Calculated properties

With DFT (PBEsol), we obtain for hcp Re an atomic volume of 14.6 A^3/atom. In the lab, Re (P63/mmc) shows a volume of 14.71 Å³/atom (diffraction).
With DFT (PBEsol), we obtain for SrCaTi2O6 [I-42m] (under +1.5% shear between [100] and [001]) a conduction-band effective mass of 0.77 m₀.
Calculations on CdSe [P6_3/mmc] with PET-OMAD-S (machine-learned potential) yield an atomic volume of 22.7 A^3/atom. Experimentally, CdSe (P63mc) has a volume of 28.05 Å³/atom (diffraction).
With DFT (PBEsol), we obtain for MgZnO2 [R-3m] (+2.4% uniaxial strain along [0001], other dimensions held) a harmonic average of the effective mass of holes over crystal directions of 1.053 m₀.
With MACE-MPA-0 (machine-learned potential), we obtain for HfZrTa2O8 [Pm] a lowest ω_opt(Γ) (< 0 if imaginary) of 67.55 cm⁻¹.
Calculations on GaAlN2 [P4/mmm] with DFT (PBEsol) yield a density ρ of 5.834 g cm⁻³, an average nearest-neighbor distance of 2.070 Å, a length of lattice vector a of 2.927 Å, a unit-cell edge length c of 4.143 Å and an average distance from the Ga site to its 6 nearest neighbors of 2.070 Å.
With DFT-LDA, we obtain for a freestanding sheet of SnSSe a valence band maximum below the vacuum level of 6.29 eV.
With rev-vdW-DF2, we obtain for 1T-TiSe2 [P-3m1] (+0.8% biaxial strain in the (0001) plane) a length of lattice vector a of 3.548 Å, a unit-cell edge length c of 5.954 Å, a density ρ of 5.264 g cm⁻³, an average nearest-neighbor distance of 2.560 Å, a d_min(Se–first shell) of 2.560 Å and a longest Se–neighbour distance in the first coordination sphere of 2.560 Å. As measured, unstrained TiSe2 (C6 (CdI2 type), P-3m1) has a = 3.537, c = 6 Å (298 K). As measured, unstrained TiSe2 (hexagonal, P-3m1) has a density of 5.26 g/cm³.
Calculations on Sn3GeSi2N8 [Imm2] with HSE06@PBE yield a theoretical Eg of 2.05 eV.
With PET-OMat-S (machine-learned potential), we obtain for Zr2O3S [Pmm2] ((001) in-plane biaxial strain of +1%) an E_strained − E_unstrained of 2.162 meV per atom and a mean in-plane stress (negative in compression) of 2.046 GPa.
Calculations on Ge5SiN8 [Pm] (5 GPa) with HSE06@PBE yield a theoretical smallest direct gap of 3.869 eV.
With rev-vdW-DF2, we obtain for In3GaSe2S2 [P3m1] (remark: doubtful: the gap is so narrow that the bands may be inverted) a conduction-band effective mass of 0.08 m₀.
Calculations on TaNbO5 [Pmn2_1] (+3% [001] uniaxial strain) with RPBE yield a theoretical smallest direct gap of 2.753 eV.
Calculations on CdZnO2 [P3m1] (on the lattice of MgZnO2) with BLYP (remark: without LO-TO splitting) yield a highest optical phonon frequency at Γ of 615 cm⁻¹.
With DFT (PBE), we obtain for ScLuAl2O6 [R3] (on the lattice of ScGaAl2O6) an average nearest-neighbor distance of 1.900 Å and an average distance from the Lu site to its 6 nearest neighbors of 2.185 Å.
With MACE-MPA-0 (machine-learned potential), we obtain for MnFe2Co4Ni5 [Pmm2] a Hill-averaged shear modulus GH of 90.94 GPa and a VRH Young's modulus of 233.2 GPa.
Calculations on HfZr4N5 [R-3m] with PET-MAD-S 1.6 (machine-learned potential) yield a lowest ω_opt(Γ) (< 0 if imaginary) of 88.84 cm⁻¹.
With MACE-MPA-0 (machine-learned potential), we obtain for AuBiTe2 [P3m1] an atomic volume of 38.0 A^3/atom.
With DFT (PBEsol), we obtain for NaLaTe2 [R-3m] a harmonic average of the effective mass of holes over crystal directions of 0.789 m₀, a Hill-averaged shear modulus GH of 16.12 GPa, a VRH Young's modulus of 40.79 GPa, an elastic constant C11 of 59.50 GPa and an elastic constant C12 of 18.27 GPa.
Calculations on GaB2N3 [P-6m2] with r2SCAN+D3(BJ) yield a N(E) within ~0.4 eV of EF of 0.230 states/eV per atom.
With DFT (PBE), we obtain for Ti2PdAu [Pmm2] (+0.75% [001] uniaxial strain) an atomic volume of 16.4 A^3/atom.
With GW (G0W0@PBE), we obtain for ilmenite-type ZnSiO3 a theoretical Eg of 6.13 eV.
Calculations on a freestanding sheet of ZrTiSe2Te2 with r2SCAN meta-GGA yield a WF of 4.91 eV.
With r2SCAN meta-GGA, we obtain for AuBO2 [R-3m] (remark: doubtful: it includes the strain energy of another functional's geometry) an enthalpy of formation of -0.55 eV per atom.
Calculations on Ta2O5 [C2/m] with DFT (PBE) (remark: without LO-TO splitting) yield a highest optical phonon frequency at Γ of 963 cm⁻¹.
Calculations on MgZn3S4 [P3m1] with DFT (PBE) yield an enthalpy of formation of -0.95 eV per atom.
Calculations on a freestanding sheet of CdMgCl4 with DFT-LDA yield a CBM depth below vacuum of 4.24 eV.
Calculations on AlBAs2 [P-4m2] with DFT (PBEsol) yield a density ρ of 4.318 g cm⁻³, an average nearest-neighbor distance of 2.216 Å, a length of lattice vector a of 3.647 Å, a unit-cell edge length c of 5.427 Å and an average distance from the As site to its 4 nearest neighbors of 2.279 Å.
Calculations on Cs2MoNaF6 [Fm-3m] (+2.4% biaxial strain in the (111) plane, other dimensions held) with DFT (PBE) yield an average nearest-neighbor distance of 2.353 Å, a d_min(Mo–first shell) of 2.091 Å and a longest Mo–neighbour distance in the first coordination sphere of 2.091 Å.
With DFT (PBEsol), we obtain for GeSnC [P3m1] a density ρ of 6.107 g cm⁻³, an average nearest-neighbor distance of 2.130 Å, a length of lattice vector a of 3.322 Å, a unit-cell edge length c of 11.57 Å and an average distance from the Sn site to its 4 nearest neighbors of 2.654 Å.
Calculations on Ba3V2O5F2 [I4/mmm] with r2SCAN meta-GGA yield a net magnetic moment μ of 0.00 μB/atom.
Calculations on HfIr2TiO8 [Pm] (8 GPa) with HSE06 hybrid DFT yield a theoretical Eg of 0.00 eV.